Q: What does PBEsol give for chalcopyrite zinc tin phosphide?
A: The lowest optical phonon at the zone centre (negative if imaginary) is 79.62 cm⁻¹, the mean lattice thermal conductivity at 300 K is 38.84 W/(m K), the lattice thermal conductivity across the c axis at 300 K is 37.98 W/(m K), the lattice thermal conductivity along the c axis at 300 K is 40.55 W/(m K) and the mean lattice thermal conductivity at 300 K with a single isotope of each element is 44.89 W/(m K).
Measurements on it find a thermal conductivity of 4.2 W/(m K) (polycrystal, 300 K, flash thermal diffusivity).

Q: What does PBEsol give for As2Ga4NP (I-42m, #121)?
A: The volume is 18.6 Å³ per atom.

Task: estimate the HSE06 result for Ba2GeO6Zr (Fm-3m, #225).
Answer: calculated band gap 5.68 eV

Q: What does PBEsol give for MgGa2Ge (magnesium gallium germanide) (P4/mmm, #123) (remark: without LO-TO splitting)?
A: The highest zone-center phonon is 221 cm⁻¹.

Q: What does HSE06 give for F3Si (Fm-3m, #225)?
A: The calculated band gap is 5.62 eV.

Task: estimate the M11-L result for Sr3GeO5 (P-43m) (at 10 GPa).
Answer: calculated band gap 3.02 eV

Q: What does r²SCAN give for scheelite-type calcium tungstate?
A: The elastic constant C33 is 135.6 GPa, the elastic constant C44 is 34.21 GPa, the Poisson's ratio (Hill average) is 0.305, the longitudinal speed of sound in a polycrystal is 4.721 km/s, the transverse speed of sound in a polycrystal is 2.501 km/s and the elastic Debye temperature is 353.1 K.
In the lab, CaWO4 (I41/a) shows a C33 of 130.18 GPa (single crystal), a C44 of 33.5 GPa (tetragonal, single crystal, 298 K), a Poisson's ratio of 0.299 (tetragonal, 293 K, Hill average of single-crystal elastic constants), a longitudinal speed of sound of 4.616 km/s (tetragonal, 293 K, Hill average of single-crystal elastic constants), a transverse speed of sound of 2.472 km/s (tetragonal, 293 K, Hill average of single-crystal elastic constants) and a Debye temperature of 348.1 K (tetragonal, 295 K, from elastic constants, Hill average of measured adiabatic single-crystal elastic constants).

Q: What does HSE06 give for B1 magnesium telluride (P = 1 GPa)?
A: The calculated smallest direct gap is 3.100 eV.
In the lab, MgTe (zincblende, F-43m) at ambient pressure shows a band gap of 3.4 eV (direct, low temperature).

Task: estimate the PBEsol result for HfSiO4 (I41/amd) (-1% biaxial strain in the (110) plane).
Answer: volume 10.7 Å³ per atom
Experimentally, unstrained HfSiO4 (I41/amd) has a volume of 10.73 Å³/atom (diffraction).

Q: What does SevenNet-0 (machine-learned potential) give for LaLiSTe (R-3m) (+1.5% biaxial strain in the (10-10) plane, other dimensions held)?
A: The energy relative to the unstrained cell is 3.543 meV/atom and the mean in-plane stress, positive in tension is 1.306 GPa.

Q: What does mBJ give for NaCa2BiO (sodium calcium bismuth oxide) (P4/mmm, #123)?
A: The electron effective mass is 0.23 electron masses.

Q: What does LDA give for Ag2TeI6 (P-31m) (remark: without LO-TO splitting)?
A: The highest zone-center phonon is 149 cm⁻¹.

Q: What does LDA give for ordered In0.75Al0.25P (I-42m, #121) (-0.8% (100) biaxial strain)?
A: The calculated band gap is 1.01 eV.
As measured, In0.75Al0.25P (alloy, P63mc) has a band gap of 2.05 eV (nanostructure, 300 K, cathodoluminescence).

Q: What does r²SCAN give for ordered PbS0.25Se0.5Te0.25 (R3m, #160)?
A: The formation energy is -0.44 eV per atom.

Q: What does AM05 give for Al3As2Cd3SbSe3 (Cm, #8) (remark: doubtful: it includes the strain energy of another functional's geometry)?
A: The formation energy is -0.45 eV per atom.

Q: What does SevenNet-0 (machine-learned potential) give for Cs3AuO (Pm-3m)?
A: The shear modulus (Hill average) is 6.85 GPa, the Young's modulus (Hill average) is 17.99 GPa, the elastic constant C11 is 28.14 GPa, the elastic constant C12 is 10.03 GPa, the elastic constant C44 is 5.67 GPa and the Poisson's ratio (Hill average) is 0.313.

Q: What does rVV10 give for Li2Ca2SbBi (P-6m2) (remark: doubtful: the gap is so narrow that the bands may be inverted)?
A: The electron effective mass is 0.40 electron masses.

Task: estimate the CAM-B3LYP result for Sr2CrNbO6 (strontium chromium niobium oxide) (C2/m, #12) (remark: not the ground state).
Answer: largest spin moment on one atom 2.570 μB

Q: What does PBEsol give for MnP-type vanadium monosulfide (+0.5% (001) biaxial strain)?
A: The lowest optical phonon at the zone centre (negative if imaginary) is 123.1 cm⁻¹.

Task: estimate the HSE06 result for BaCaIr2Ge6 (Amm2) (at 6 GPa).
Answer: volume 19.2 Å³ per atom

Task: estimate the r²SCAN result for BaCaAuSb (F-43m).
Answer: hole mass (harmonic mean over directions) 0.237 m_e

Task: estimate the SevenNet-0 (machine-learned potential) result for ordered BiAl0.75Ga0.25O3 (P-1, #2) (fixed Y4Al3GaO12 cell) (remark: without LO-TO splitting).
Answer: highest zone-center phonon 733 cm⁻¹

Q: What does HSE06 give for the Ta-Mo-Ru-Co compound TaMoRu3Co3 (P4mm, #99)?
A: The volume is 12.7 Å³ per atom.

Q: What does PBEsol give for the Ti-Pt-Li compound Ti4PtLi (P4/mmm, #123) (remark: without LO-TO splitting)?
A: The highest zone-center phonon is 390 cm⁻¹.

Q: What does r²SCAN give for the Sc-Ni-Ru-Ir compound Sc6NiRu2Ir3 (C2/m, #12) (under uniaxial strain of +3% in the [010] direction)?
A: The lattice constant a is 8.945 Å, the lattice constant b is 6.611 Å, the lattice constant c is 7.076 Å, the density is 9.272 g/cm³, the mean distance to the nearest neighbour is 2.773 Å and the shortest distance from Ir to its first shell of neighbours is 2.773 Å.

Task: estimate the optPBE-vdW result for LaYC4 (Cmmm).
Answer: volume 15.8 Å³ per atom

Task: estimate the PBEsol result for Ir2Co5NiGe4 (Fmm2).
Answer: density of states within about 0.4 eV of the Fermi level 1.015 states/eV per atom, spin polarisation near the Fermi level -53.34 % and largest spin moment on one atom 1.281 μB

Q: What does PBEsol give for CdAg2ZrS4 (cadmium silver zirconium sulfide) (I-4, #82)?
A: The volume is 23.7 Å³ per atom.

Q: What does PBEsol give for GeK2MgTe4 (I-42m, #121) (remark: doubtful)?
A: The static dielectric constant is 11.1.

Task: estimate the HSE06 result for Ag2SSe3SnZn (Cm, #8).
Answer: calculated smallest direct gap 0.812 eV and hole mass (harmonic mean over directions) 0.276 m_e

Q: What does r²SCAN give for SrAgAs (strontium silver arsenide) (P6_3/mmc, #194)?
A: The bulk modulus is 55 GPa.

Q: What does HSE06 give for the Hf-Cu compound HfCu2 (P6/mmm, #191) (+2.25% (0001) biaxial strain) (remark: doubtful)?
A: The energy relative to the unstrained cell is 13.65 meV/atom.